Simulation summary

At the BEEF-vdW level, Pd2CaAsP3 (Imm2) (+1.2% biaxial strain parallel to (001)) (remark: without LO-TO splitting) shows a top zone-centre optical mode of 467 1/cm. According to DFT (r2SCAN), Al5RhIr4 (P4/m) has a near-Fermi-level density of states (DOS, window half-width ≈ 0.2 eV) of 0.261 states/eV per atom. According to rVV10, MgGeO3 (P21/m) has a lowest ω_opt(Γ) (< 0 if imaginary) of 83.70 1/cm. According to hybrid DFT (HSE06), ZnNi6W (P4/mmm) (-1% biaxial strain parallel to (001)) has a cell volume per atom of 11.2 Å3/atom. At the DFT (PBEsol) level, Ag4Pd2Y (I4/mmm) shows a lowest ω_opt(Γ) (< 0 if imaginary) of 63.92 1/cm. According to PBEsol+D3(BJ), AgBaC2 (P4/mmm) has a ΔEf of 1.54 eV atom⁻¹. At the SCAN0 level, YSH (P63/mmc) (-1% biaxial strain parallel to (11-20)) shows a theoretical band gap of 3.84 eV. At the hybrid DFT (HSE06) level, delafossite CuScO2 (R-3m) (remark: doubtful: the cell isn't fully relaxed) shows a theoretical band gap of 0.00 eV. As measured, it has an optical gap of 3.88 eV (3-layer polytype, powder, UV-vis absorption spectra). According to hybrid DFT (HSE06), BaCaAs2 (P-6m2) has a theoretical minimum direct energy gap of 1.095 eV. At the PET-OMat-S (machine-learned potential) level, Co4Ti3Fe (Im-3m) shows a lowest ω_opt(Γ) (< 0 if imaginary) of 117.4 1/cm. According to hybrid DFT (HSE06), WFe3Si2 (P4/mmm) (+0.75% uniaxial strain along [100]) has a theoretical band gap of 0.00 eV. At the rVV10 level, Al4InN2As3 (I-4m2) shows a ΔEf of -0.43 eV atom⁻¹. According to PET-OMat-S (machine-learned potential), ZrNi5As (P4/mmm) has a ΔEf of -0.35 eV atom⁻¹. At the PET-OMat-S (machine-learned potential) level, TiCu4Al3 (I4/mmm) shows a lowest ω_opt(Γ) (< 0 if imaginary) of 111.7 1/cm. At the vdW-DF2 level, InScO3 (Pmn21) shows a directional harmonic mean hole mass ⟨1/mh*⟩⁻¹ of 2.556 m0. According to DFT (PBEsol), NiMnCo4Fe6 (C2/m) has a crystal density of 8.592 g/cm^3, an average distance from each atom to its closest neighbor of 2.423 Å, a lattice parameter a of 7.919 Å, a b-axis length of 5.615 Å, a unit cell dimension c of 6.273 Å and a cell angle beta (conventional cell) of 108.5 °.